{"formula": "Cs6H2ClF3", "sg": "Cm", "xc": "PBEsol", "lowest zone-center optical phonon frequency (negative if imaginary) [cm^-1]": 25.28, "mean high-frequency relative permittivity": 2.692, "static refractive index n(0) averaged over directions": 1.641}
{"formula": "In7Ir2Ca", "sg": "I4/mmm", "xc": "HSE06", "lowest zone-center optical phonon frequency (negative if imaginary) [cm^-1]": 46.27}
{"formula": "Sn2Al4IrCe", "sg": "P4/mmm", "xc": "r²SCAN", "lowest zone-center optical phonon frequency (negative if imaginary) [cm^-1]": 29.38}
{"formula": "WCo2Ge2", "sg": "I4/mmm", "xc": "HSE06", "lowest zone-center optical phonon frequency (negative if imaginary) [cm^-1]": 24.94}
{"formula": "C6HBr2N3O6", "sg": "C2", "case": "at 3 GPa", "xc": "rVV10", "lowest zone-center optical phonon frequency (negative if imaginary) [cm^-1]": 51.19}
{"formula": "CrHf2", "sg": "C2/m", "xc": "PBEsol", "lowest zone-center optical phonon frequency (negative if imaginary) [cm^-1]": 86.22}
{"formula": "MgSiO3", "sg": "Pbca", "case": "+4.5% shear strain between [010] and [001]", "xc": "PBEsol", "lowest zone-center optical phonon frequency (negative if imaginary) [cm^-1]": 79.19, "mean high-frequency relative permittivity": 2.923, "static refractive index n(0) averaged over directions": 1.710, "observed": "unstrained MgSiO3 (Pbca): electronic permittivity = 2.69 (along b, 60 K, polarised infrared reflectance); unstrained MgSiO3 (enstatite, Pbca): refractive index = 1.659 (at 589 nm, mean index)"}
{"formula": "FeLaBaAsO6", "sg": "Cm", "xc": "SevenNet-0 (machine-learned potential)", "lowest zone-center optical phonon frequency (negative if imaginary) [cm^-1]": -34.41}
{"formula": "ZrSrTeO6", "sg": "P312", "xc": "PBEsol", "lowest zone-center optical phonon frequency (negative if imaginary) [cm^-1]": 85.22, "mean high-frequency relative permittivity": 3.705, "static refractive index n(0) averaged over directions": 1.925, "optical birefringence (extraordinary minus ordinary)": -0.267}
{"formula": "BiGd4SbC4", "sg": "P4/mmm", "xc": "r²SCAN", "lowest zone-center optical phonon frequency (negative if imaginary) [cm^-1]": -405.9}
{"formula": "Al2GaZr", "sg": "P4/mmm", "xc": "vdW-DF2", "lowest zone-center optical phonon frequency (negative if imaginary) [cm^-1]": 98.28}
{"formula": "HgCd4S2Te3", "sg": "R3m", "xc": "PET-OMAD-S (machine-learned potential)", "lowest zone-center optical phonon frequency (negative if imaginary) [cm^-1]": 17.26}
{"formula": "Tl2GeI4", "sg": "I4/mmm", "xc": "PET-OMAD-S (machine-learned potential)", "lowest zone-center optical phonon frequency (negative if imaginary) [cm^-1]": -27.69}
{"formula": "Zn3HgSe4", "sg": "P-4m2", "xc": "PET-OMat-S (machine-learned potential)", "lowest zone-center optical phonon frequency (negative if imaginary) [cm^-1]": 29.03}
{"formula": "Ni5FeAs", "sg": "P4/mmm", "xc": "PBEsol", "lowest zone-center optical phonon frequency (negative if imaginary) [cm^-1]": 154.6}
{"formula": "WTl2Br6", "sg": "Fm-3m", "xc": "PET-OMat-S (machine-learned potential)", "lowest zone-center optical phonon frequency (negative if imaginary) [cm^-1]": -31.08}
{"formula": "IrMo3N", "sg": "Pm-3m", "xc": "PET-OMat-S (machine-learned potential)", "lowest zone-center optical phonon frequency (negative if imaginary) [cm^-1]": -71.23}
{"formula": "Cd3Hg3SSe5", "sg": "P3m1", "xc": "PET-OMat-S (machine-learned potential)", "lowest zone-center optical phonon frequency (negative if imaginary) [cm^-1]": 19.02}
{"formula": "Sr2MgPb3", "sg": "Cm", "xc": "MACE-MPA-0 (machine-learned potential)", "lowest zone-center optical phonon frequency (negative if imaginary) [cm^-1]": 34.26}
{"formula": "NiLiO6I", "sg": "P312", "xc": "PBEsol", "lowest zone-center optical phonon frequency (negative if imaginary) [cm^-1]": 179.5}
{"formula": "β-InSe", "sg": "P6_3/mmc", "case": "+2% uniaxial strain along [0001]", "xc": "PET-MAD-S 1.6+D3(BJ) (machine-learned potential)", "lowest zone-center optical phonon frequency (negative if imaginary) [cm^-1]": 15.50}
{"formula": "Ge2N2O", "sg": "Imm2", "case": "+2% biaxial strain in the (100) plane", "xc": "PBEsol", "lowest zone-center optical phonon frequency (negative if imaginary) [cm^-1]": 170.0, "mean high-frequency relative permittivity": 4.128, "static refractive index n(0) averaged over directions": 2.032, "observed": "Ge2N2O (phase not stated): refractive index = 1.8 (film, GeO2 layer nitrided by long ammonia anneal)"}
{"formula": "Pd8Zr", "sg": "I4/mmm", "xc": "EAM (force field)", "lowest zone-center optical phonon frequency (negative if imaginary) [cm^-1]": 86.95}
{"formula": "GaCr7", "sg": "I4/mmm", "xc": "r²SCAN", "remark": "doubtful", "lowest zone-center optical phonon frequency (negative if imaginary) [cm^-1]": 164.6}
{"formula": "Ag2MgSiSe4", "sg": "I-42m", "xc": "r²SCAN", "lowest zone-center optical phonon frequency (negative if imaginary) [cm^-1]": 38.68}
{"formula": "Nb5Sb", "sg": "Cmmm", "xc": "PBEsol", "lowest zone-center optical phonon frequency (negative if imaginary) [cm^-1]": 77.82}
{"formula": "Ir3MoSc4", "sg": "I4/mmm", "xc": "HSE06", "remark": "doubtful", "lowest zone-center optical phonon frequency (negative if imaginary) [cm^-1]": -179.7}
{"formula": "GaBP2", "sg": "P-4m2", "xc": "optB88-vdW", "lowest zone-center optical phonon frequency (negative if imaginary) [cm^-1]": 165.0}
{"formula": "IrCrCaGe2", "sg": "I-4m2", "xc": "LDA", "lowest zone-center optical phonon frequency (negative if imaginary) [cm^-1]": 84.80}
{"formula": "Ni3Pu", "sg": "Pm-3m", "xc": "r²SCAN", "remark": "doubtful", "lowest zone-center optical phonon frequency (negative if imaginary) [cm^-1]": 117.1}
{"formula": "InKCl3", "sg": "R-3", "xc": "PBEsol", "lowest zone-center optical phonon frequency (negative if imaginary) [cm^-1]": 53.43}
{"formula": "V10SrO15", "sg": "Cmce", "case": "+2% uniaxial strain along [010]", "xc": "PBEsol", "lowest zone-center optical phonon frequency (negative if imaginary) [cm^-1]": -34.11}